AlGaP3Tl (P3m1, trigonal), cell parameters taken from InGaAlP3
functional: SCAN+rVV10
computed band gap: 0.92 eV

Ti2Ru5Ir (Amm2)
functional: HSE06
computed band gap: 0.00 eV

AlIn3P4 (P-43m, cubic), -3% uniaxial strain parallel to [111]
functional: MGGAC
computed band gap: 2.13 eV
measured: AlIn3P4 (alloy, P63mc): band gap = 2.05 eV (nanostructure, 300 K, cathodoluminescence)

scheelite CaO4W
functional: DD-r2SCANH
computed band gap: 6.71 eV

Au2Se3Si (Cc, monoclinic)
functional: LDA
computed band gap: 0.92 eV

N2SiZn (P3m1, trigonal), at p = 3 GPa
functional: PBEsol
computed band gap: 0.84 eV

CoGe (P6/mmm, hexagonal)
functional: HSE06
computed band gap: 0.00 eV
measured: CoGe (P213): band gap = 0 eV (metallic, no gap)

wurtzite GaP (P63mc)
functional: HSE06
computed band gap: 2.21 eV
measured: GaP (P63mc): band gap = 2.19 eV (nanostructure, film, 10 K, photoluminescence excitation)

zinc-blende MgSe, +2.4% (111) biaxial strain, out-of-plane dimension fixed
functional: TM
computed band gap: 2.66 eV
measured: unstrained MgSe (zincblende, F-43m): band gap = 4.0 eV

B2NP (P3m1, trigonal), +3% (11-20) biaxial strain, out-of-plane dimension fixed
functional: LC-ωPBE
computed band gap: 6.01 eV

SnO (Pca21)
functional: LDA (VWN)
computed band gap: 1.59 eV
measured: SnO (P4/nmm): band gap = 0.7 eV

AuRh (P-6m2)
functional: r2SCAN+SOC
computed band gap: 0.00 eV

SeTe2 (R3m, rhombohedral), +2.4% (0001) biaxial strain, out-of-plane dimension fixed
functional: evGW@r2SCAN
computed band gap: 0.53 eV

CaCs2O2 (P-3m1, trigonal)
functional: HSE06
computed band gap: 2.37 eV

Zr2S3Te (P3m1), +0.5% biaxial strain in the (0001) plane
functional: rVV10
computed band gap: 0.00 eV

IO3Rb (Pmn21, orthorhombic)
functional: HSE06
computed band gap: 4.11 eV
measured: IO3Rb (R3m): optical gap = 4.0 eV (at an unstated temperature)

Hf2GeN (P63/mmc), +2.4% biaxial strain in the (0001) plane, other dimensions held
functional: rev-vdW-DF2
computed band gap: 0.00 eV

zinc-blende BeS, +1.5% (110) biaxial strain, out-of-plane dimension fixed
functional: HSE06
computed band gap: 4.13 eV
measured: unstrained BeS (F-43m): band gap = 5.5 eV

AlCu2S3SeTl (P1, triclinic)
functional: HSE06
computed band gap: 1.18 eV

BeCa2N2 (I4/mmm, tetragonal)
functional: DSH+SOC
computed band gap: 2.54 eV

C3Si2 (I-4m2, tetragonal), at p = 5 GPa
functional: DD-r2SCANH
computed band gap: 2.35 eV

As2CoLaNi (I-4m2, tetragonal), -2% uniaxial strain parallel to [001]
functional: HSE06
computed band gap: 0.00 eV

Br6CdLi2Sn (R3, rhombohedral)
functional: evGW0@r2SCAN
computed band gap: 4.21 eV

LaLuO6Y2 (Pm, monoclinic), +1% uniaxial strain parallel to [100]
functional: HSE06
computed band gap: 5.43 eV